| Crystal | Space group | System | Method | Remark | Result | expt. |
|---|---|---|---|---|---|---|
| monoclinic Lu3 Na7 O12 Ti2 | C2/m, monoclinic | - | hybrid DFT (HSE06) | - | magnetic moment 0.0 μB/atom | - |
| orthorhombic Mg1 O4 Rb2 Si1 | Cmc2_1, orthorhombic | - | DD-r²SCANH with spin-orbit coupling | - | DD-r²SCANH Eg(min. direct) − Eg(fundamental) 0.03 eV | - |
| Ba4Sb2ICl | R-3m | - | r²SCAN+rVV10 | - | mass density 4.73 g/cm³; energy relative to competing phases 44 meV/atom; E_coh 3.96 eV per atom | - |
| YPt2 | Fd-3m | - | PBEsol with the coupling to phonons | - | Sommerfeld coefficient 5.52 mJ/(mol K²) | - |
| tetragonal ordered Mg0.2Hg0.4Cd0.4Te | I-4m2, tetragonal | - | DFT (r2SCAN) | - | electronic contribution to the dielectric constant 8.89; minimum optical phonon frequency at q = 0 18 1/cm; ω_max(Γ) with LO–TO splitting 275 1/cm | - |
| NaLiZnTe2 | I-4m2 | - | r²SCAN+rVV10 | - | mass density 4.45 g/cm³; energy relative to competing phases 72 meV/atom; E_coh 2.73 eV per atom | - |
| orthorhombic gallium(III) sulfide | Imm2, orthorhombic | - | DFT-PBEsol | without LO-TO splitting | highest-frequency Γ mode without LO–TO splitting 394 1/cm | Ga2S3 (Cc): highest zone-centre phonon = 411 cm⁻¹ (powder, infrared spectroscopy) |
| LaGe2O5F | Cm | temperature: 300, grain: 20 | DFT (r2SCAN) | - | maximum directional lattice thermal conductivity at room temperature from the Boltzmann transport equation with r2SCAN 3.77 W/(m K); Tr(κL)/3 of the isotopically pure material at room temperature (BTE, r2SCAN functional) 3.04 W/(m K); 4ph scattering rate Γ_4ph normalised by the total rate for heat-carrying modes at room temperature (BTE with r2SCAN force constants) 17 %; phonon mean-free-path at a normalised accumulated thermal conductivity of 0.5 at room temperature (Peierls–Boltzmann equation, r²SCAN) 15.3 nm | - |
| tetragonal Mo1 Nb2 Si2 | P4/mbm, tetragonal | - | DFT (r2SCAN) | - | r2SCAN logarithmically averaged phonon energy ħω_log 21.5 meV; clean-limit London penetration depth (r2SCAN) 64 nm; ξ_clean (r²SCAN) 158 nm; relative spread of the superconducting gap Δk across the Fermi surface in r2SCAN 26 %; λ⟨ω²⟩ (r2SCAN) 346 meV² | - |
| Sc3MgN | Pm-3m | - | r²SCAN+rVV10 | - | energy relative to competing phases -2 meV/atom | - |
| tetragonal Cd1 Pd1 | P4/mmm, tetragonal | - | DFT (r2SCAN) | - | width of the photon-energy range with indefinite permittivity 0.00 eV; chroma 6; L* value 79; color coordinate a* 4; CIELAB b* 5; lowest plasma energy ħω_p over all polarisations 6.33 eV | - |
| K2TiWN4 | I-4 | temperature: 300, bands: hse06, carriers: holes, doping: 19 | perturbation theory (r²SCAN) | - | electronic relative permittivity εel provided to AMSET 5.9 | - |
| trigonal Hf2 Pt1 S2 Se4 | P-3m1, trigonal | - | r²SCAN+D4 | - | mass density 7.29 g/cm³; energy relative to competing phases 3 meV/atom | - |
| orthorhombic ordered Hf0.5Zr0.5O2 | P2_12_12, orthorhombic | - | r²SCAN, of the electrons alone, at long wavelengths | - | refractive index 2.130; birefringence Δn 0.084 | - |
| tetragonal Al2 Ga1 Zr1 | I4/mmm, tetragonal | - | DFT-PBEsol | - | heat of formation -0.5 eV per atom | - |
| hexagonal Cs1 La1 O2 | P6_3/mmc, hexagonal | - | DFT-PBEsol | - | mass density 6.15 g/cm³ | - |
| monoclinic Ni1 P3 Rh1 S1 | Pc, monoclinic | - | DFT (r2SCAN) | - | magnetic moment 0.0 μB/atom | - |
| B2 HoCd | - | - | DFT (r2SCAN) | - | heat of formation -0.4 eV per atom | - |
| cubic Ag4 Mg1 Y3 | Im-3m, cubic | - | DFT (r2SCAN) | - | heat of formation -0.2 eV per atom | - |
| rhombohedral antimony triiodide | - | - | r²SCAN+rVV10 | - | electron density-of-states effective mass 3.84 m₀; m*e along the lightest axis 0.89 m₀; m*e along the heaviest axis 1.31 m₀; energy separation to the next conduction band at the CBM 0.18 eV; hole DOS mass 5.55 m₀; mh* along the lightest direction 1.97 m₀ | - |
| tetragonal Ir1 Mg2 Pt2 Zn1 | P4/mmm, tetragonal | - | DFT (r2SCAN) | - | mass density 13.13 g/cm³; energy relative to competing phases 70 meV/atom; E_coh 4.51 eV per atom; electronic density of states at the Fermi level N(EF) 0.30 per eV per atom | - |
| orthorhombic B1 Cl3 H4 Li4 | Cmc2_1, orthorhombic | - | DFT (r2SCAN) | - | electronic contribution to the dielectric constant 2.43; minimum optical phonon frequency at q = 0 42 1/cm; ω_max(Γ) with LO–TO splitting 2483 1/cm | - |
| SrCdSbBr | P-3m1 | - | HSE06+D3 | - | heat of formation -1.2 eV per atom | - |
| hexagonal Sc1 Zn3 | P6_3/mmc, hexagonal | - | r²SCAN+rVV10 | - | largest principal plasma frequency 5.15 eV; plasma frequency spread Δωp (max − min) 0.57 eV | - |
| orthorhombic Al3 Ir4 Mg1 | Cmmm, orthorhombic | - | DFT (r2SCAN) | - | heat of formation -0.9 eV per atom | - |
| tetragonal Au1 H2 Rb1 | I4/mcm, tetragonal | - | hybrid DFT (HSE06) | - | computed bandgap 2.1 eV | - |
| monoclinic Ba8 Ca1 O18 Te3 | C2/c, monoclinic | - | DFT (r2SCAN) | - | magnetic moment 0.0 μB/atom | - |
| (ClO2)PF6 | Cmm2 | - | r²SCAN+rVV10 | - | mass density 2.79 g/cm³; energy relative to competing phases 6 meV/atom; E_coh 3.42 eV per atom | - |
| NaLi5Sn2 | R3m | - | DFT (r2SCAN) | - | heat of formation -0.4 eV per atom | - |
| Mo3Sb | Pm-3n | - | DFT-PBE | - | mean atomic volume 17 Å³/atom | - |
| rock-salt SnS | Fm-3m | - | r²SCAN with spin-orbit coupling | - | signed inversion gap at the r2SCAN level (positive if normal, negative if inverted) -0.64 eV | - |
| tetragonal Ge1 O8 Zr3 | I-42m, tetragonal | - | DFT (r2SCAN) | - | Tr(κL)/3 of the isotopically pure material at room temperature (BTE, r2SCAN functional) 4.51 W/(m K); 4ph scattering rate Γ_4ph normalised by the total rate for heat-carrying modes at room temperature (BTE with r2SCAN force constants) 9 % | - |